At the the RPA on the volume (on r²SCAN's orbitals) level, rock-salt thorium mononitride in Fm$\bar{3}$m, cubic shows a volume in the random-phase approximation of 17.15 A^3/atom. In the lab, it shows a volume of 17.01 Å³/atom (diffraction).
According to r2SCAN, rhombohedral C$_{3}$Hf$_{4}$P in R$\bar{3}$m, rhombohedral has a shear modulus of elasticity of 162 GPa and a modulus of elasticity of 388 GPa.
At the HSE06 level, tetragonal As$_{4}$CdMgSn$_{2}$ in I$\bar{4}$, tetragonal shows a calculated VBM–CBM gap of 0.84 eV.
At the diffusion Monte Carlo on cohesion (with LDA's fixed nodes, against r²SCAN+rVV10) level, orthorhombic hydrogen chloride shows a ΔE$_{coh}$ (DMC − DFT) of -0.03 eV/atom.
According to r2SCAN, monoclinic Ni$_{3}$ScSi$_{2}$ in C2/m, monoclinic has a shear modulus of elasticity of 79 GPa and a modulus of elasticity of 204 GPa.
According to r²SCAN with spin-orbit coupling, self-consistent, L10 CoPt has a magnetic anisotropy constant K (r²SCAN, self-consistent) of 3.99 MJ/m³ and a MCA energy per magnetic atom calculated self-consistently with r²SCAN of 0.665 meV.
According to r²SCANh, cubic Fe$_{4}$MnO$_{8}$Zn in F$\bar{4}$3m, cubic has a r2SCANh band gap of 1.51 eV and a r²SCANh direct–fundamental gap difference of 0.00 eV.
According to r²SCAN+rVV10, monoclinic AuO$_{2}$Pd in P2/m, monoclinic has a mass density of 10.53 g/cm3, a decomposition energy (negative if stable) of 76 meV atom⁻¹, a cohesive energy of the solid of 3.79 eV/atom and a DOS at E$_{F}$ of 0.05 per eV per atom.
At the r2SCAN level, the (001) surface of Fe13Ge2 in C2/m shows a surface energy of 2.09 J/m².
According to vdW-DF3-opt2, 4Ha-tantalum diselenide has an atomic volume of 21.7 A^3/atom. Measurements on TaSe2 (P63/mmc) find a volume of 21.75 Å³/atom (diffraction).
According to r²SCAN+U, spinel ZnFe2O4 in Fd-3m has an atomic volume of 10.8 A^3/atom. When ZnFe2O4 (Fd-3m) is measured, the volume is 10.74 Å³/atom (diffraction).
At the r2SCAN level, Zr2TaC2 in C2/c shows a net spin moment of 0.00 μ_B/atom.
According to the RPA on the volume (on r²SCAN's orbitals), orthorhombic magnesium orthovanadate in Cmce, orthorhombic has a volume in the random-phase approximation of 11.07 A^3/atom.
At the r2SCAN level, Ru2FeSn in Fm-3m shows a B$_{0}$ of 219 GPa.
At the r2SCAN level, hexagonal AgBi$_{3}$Zr$_{5}$ (11$\bar{2}$2) in P6$_{3}$/mcm, hexagonal shows a vacuum work function of 3.77 eV.
According to r2SCAN, tetragonal CaGaN in P4/nmm, tetragonal has a B$_{0}$ of 84 GPa.
According to r²SCAN+rVV10, chalcopyrite cadmium germanium phosphide in I$\bar{4}$2d, tetragonal has a net spin moment of 0.00 μ_B/atom.
According to r2SCAN, tetragonal Al$_{4}$Fe$_{5}$Ga in P4/mmm, tetragonal has a mass density of 5.93 g/cm3, a decomposition energy (negative if stable) of 5 meV atom⁻¹, a cohesive energy of the solid of 4.28 eV/atom and a DOS at E$_{F}$ of 0.21 per eV per atom.
According to r²SCAN+rVV10, CrWSe4 in P-6m2 has a mass density of 7.40 g/cm3, a decomposition energy (negative if stable) of 81 meV atom⁻¹, a cohesive energy of the solid of 4.40 eV/atom and a DOS at E$_{F}$ of 0.15 per eV per atom.
At the AFQMC on cohesion (against r²SCAN) level, rhombohedral CdGaSSb in R3m, rhombohedral shows an AFQMC correction to the cohesive energy of 0.12 eV/atom.
At the r²SCANh level, tetragonal Ba$_{2}$CuGe$_{2}$O$_{7}$ in P$\bar{4}$2$_{1}$m, tetragonal shows a r2SCANh band gap of 2.97 eV and a r²SCANh direct–fundamental gap difference of 0.00 eV.
At the G0W0 with spin-orbit coupling level, defect chalcopyrite zinc aluminum telluride shows a calculated VBM–CBM gap of 2.68 eV.
According to r2SCAN, ZnTa2O6 in Imm2 has a net spin moment of 0.00 μ_B/atom.
At the r2SCAN level, the (20-1) surface of RbLiZn3O4 in Cm (remark: may be polar) shows a surface energy of 0.61 J/m².